When TaSi2 (Fddd) is calculated with r²SCAN, the volume is 15 Å³/atom. Measurements on TaSi2 (P6422) find a volume of 14.47 Å³/atom (diffraction).
We ran r²SCAN on Ti5O4N3 (C2/m) and found that its volume is 10 Å³/atom.